Y2STeSe [Cm] / r2SCAN+D3(BJ) / average distance from Se to its 3 nearest neighbors 2.941 angstrom / average distance from Te to its 3 nearest neighbors 3.006 angstrom
Rb2VCl4Br2 [I4/mmm] / MACE-MPA-0 (machine-learned potential) / C44 5.38 GPa / Poisson's ratio (Voigt–Reuss–Hill average) 0.259 / longitudinal sound velocity v_l (polycrystalline) 2.154 km s⁻¹ / polycrystalline shear wave velocity 1.229 km s⁻¹ / Debye temperature from elastic wave velocities 128.9 K
SrBe2N2 [I4/mcm], (100) surface, 5.6 Å film / HSE12 (remark: doubtful: it includes the strain energy of another functional's geometry) / surface energy per unit area 2.12 J/m^2
Cd3Hg2S4Te [Imm2] / Stillinger-Weber (force field) / bulk modulus B_0 59 GPa
VW4CrN6 [P3m1], Ni substituting for Cr, 1 in 4 / HSE06 / total spin moment m_s of the cell 10.94 μ_B / maximum spin magnetic moment on a single atom 2.742 μ_B
zirconium molybdenum silicide Zr2Mo3Si4 [P2_1/c], neutral v_Zr, 36-atom cell, chemical potentials of the pure elements / HSE06 (remark: doubtful: it includes the strain energy of another functional's geometry) / formation enthalpy 3.09 eV
Co2B2O5 [P-1], F substituting for O (site 5 of 5), 1 in 20 / r2SCAN+rVV10 (remark: doubtful) / computed widest band gap in the vicinity of the Fermi level 0.561 eV
cadmium mercury zinc sulfide CdHg3Zn4S8 [P3m1], neutral v_Hg (site 1 of 3), 48-atom simulation cell / r2SCAN+D4 (remark: doubtful) / total spin moment m_s of the cell 0.250 μ_B / maximum spin magnetic moment on a single atom 0.034 μ_B
cubic Laves phase TiCo2, Cd_Ti, 1 of 8 replaced / LDA+SOC / electronic density of states near the Fermi level (within about 0.4 eV) 1.423 states/eV per atom
silver aluminum gallium telluride Ag4Al3GaTe8 [Cm] / HSE06 (remark: doubtful) / computed band gap 0.36 eV
copper tin sulfide Cu2SnS3 [Cmc2_1], (100) surface plane, 11.4-Å-thick slab / MS1 / ionization energy 4.90 eV; vs expt.: Cu2SnS3 (Cc): ionisation energy 5.18 eV (powder, photoemission yield spectroscopy)
CuPS3 [P4_2/mnm], Te_S (2-fold site), 1 of 24 replaced / r2SCAN / computed widest band gap in the vicinity of the Fermi level 1.007 eV / computed E_LUMO − E_HOMO 1.007 eV; vs expt.: undoped CuPS3 (P42/mnm): band gap 2.2 eV (298 K, UV-vis diffuse reflectance)